{"formula": "CaRuRhP2", "sg": "I-4m2", "case": "on the lattice of SrRuRhP2", "xc": "r2SCAN-L", "density of states within about 0.2 eV of the Fermi level [states/eV per atom]": 0.333}
{"formula": "chalcopyrite magnesium germanium diphosphide", "xc": "DFT-r2SCAN", "bulk modulus [GPa]": 72}
{"formula": "CaCu", "sg": "No. 221", "xc": "BEEF-vdW", "density of states within about 0.2 eV of the Fermi level [states/eV per atom]": 0.811, "mean Fermi velocity [10⁵ m/s]": 5.664, "Drude plasma energy (mean over directions) [eV]": 6.169, "resistivity times mean free path, ρλ (mean over directions) [10⁻¹⁶ Ω m²]": 9.028}
{"formula": "NbCoRuSi₂", "sg": "No. 119", "xc": "DFT-PBEsol", "elastic constant C33 [GPa]": 353.6, "elastic constant C44 [GPa]": 76.39, "Poisson's ratio (Hill average)": 0.322, "longitudinal speed of sound in a polycrystal [km/s]": 6.700, "transverse speed of sound in a polycrystal [km/s]": 3.435, "elastic Debye temperature [K]": 479.4}
{"formula": "Ti₃Ru", "sg": "No. 71", "case": "-2% biaxial strain in the (001) plane", "xc": "DFT (LDA)", "density of states within about 0.2 eV of the Fermi level [states/eV per atom]": 1.139, "mean Fermi velocity [10⁵ m/s]": 2.686}
{"formula": "NbRuIrCo", "sg": "No. 47", "xc": "rMS-RPBEl", "density of states within about 0.2 eV of the Fermi level [states/eV per atom]": 0.764, "mean Fermi velocity [10⁵ m/s]": 4.209}
{"formula": "Cu₂HgSnSTe₃", "sg": "No. 8", "case": "at 4.5 GPa", "xc": "SG4", "volume [Å³ per atom]": 25}
{"formula": "Nb₂MoO₈", "sg": "No. 8", "xc": "MACE-MPA-0 (machine-learned potential)", "volume [Å³ per atom]": 15}
{"formula": "LaSc2Al3", "sg": "P4/mmm", "xc": "DFT-HSE06", "bulk modulus [GPa]": 69}
{"formula": "Ti₄Mo₃Ir", "sg": "No. 47", "xc": "DFT-PBEsol", "formation energy [eV per atom]": -0.3}
{"formula": "HfSi", "sg": "Fm-3m", "xc": "DFT-PBEsol", "formation energy [eV per atom]": -0.6, "experimental value": "HfSi (Pnma): formation enthalpy = -34 kcal/mol, or -0.737 eV/atom (298 K, listed as formation energy)"}
{"formula": "HgZn5Se2Te4", "sg": "P3m1", "xc": "DFT-r2SCAN", "volume [Å³ per atom]": 28}
{"formula": "LaZnAs", "sg": "No. 63", "xc": "DFT-PBEsol", "density of states within about 0.4 eV of the Fermi level [states/eV per atom]": 0.381}
{"formula": "CsRbMg₂Sb₂", "sg": "No. 99", "xc": "DFT-PBEsol", "remark": "doubtful", "mean electronic relative permittivity": 7.950, "mean lattice thermal conductivity at 300 K [W/(m K)]": 1.982, "lattice thermal conductivity across the c axis at 300 K [W/(m K)]": 2.614, "lattice thermal conductivity along the c axis at 300 K [W/(m K)]": 0.720, "mean lattice thermal conductivity at 300 K with a single isotope of each element [W/(m K)]": 2.016, "long-wavelength refractive index (mean over directions)": 2.820}
{"formula": "CsKBiF6", "sg": "P3m1", "xc": "AM05", "formation energy [eV per atom]": -2.5}
{"formula": "C54 titanium disilicide", "case": "-0.8% biaxial strain in the (100) plane", "xc": "DFT-PBEsol", "volume [Å³ per atom]": 14, "experimental value": "unstrained TiSi2 (Fddd): volume = 14.14 Å³/atom (diffraction)"}
{"formula": "Rb2O", "sg": "P-3m1", "xc": "WC", "remark": "doubtful: it includes the strain energy of another functional's geometry", "energy relative to the Fm-3m structure [meV/atom]": 11.63}
{"formula": "Ba₂SnPbO₆", "sg": "No. 146", "xc": "DFT-r2SCAN", "mean electronic relative permittivity": 4.126, "long-wavelength refractive index (mean over directions)": 2.031, "birefringence (extraordinary less ordinary index)": -0.128}
{"formula": "MgHgC₄N₄S₄", "sg": "No. 82", "xc": "evGW@r2SCAN", "calculated smallest direct gap [eV]": 5.656}
{"formula": "Ag₅BiF₈", "sg": "No. 12", "xc": "M06-SX", "calculated band gap [eV]": 3.7}
{"formula": "Mn₂Fe₂Ni", "sg": "No. 107", "xc": "DFT-PBEsol", "remark": "doubtful", "magnetic moment [μB per atom]": 0.9}
{"formula": "GdIr₂Ga₂", "sg": "No. 139", "case": "+2% uniaxial strain along [001], other dimensions held", "xc": "DFT-r2SCAN", "density of states within about 0.2 eV of the Fermi level [states/eV per atom]": 0.468, "spin polarisation near the Fermi level [%]": -10.84, "largest spin moment on one atom [μB]": 7.158, "energy relative to the unstrained cell [meV/atom]": 4.768, "uniaxial stress, positive in tension [GPa]": 4.122}
{"formula": "Pt₄NiPd₃Si₄", "sg": "No. 121", "xc": "PET-OMat-S (machine-learned potential)", "volume [Å³ per atom]": 14}
{"formula": "NbNiAl", "sg": "No. 216", "xc": "DFT-r2SCAN", "volume [Å³ per atom]": 16}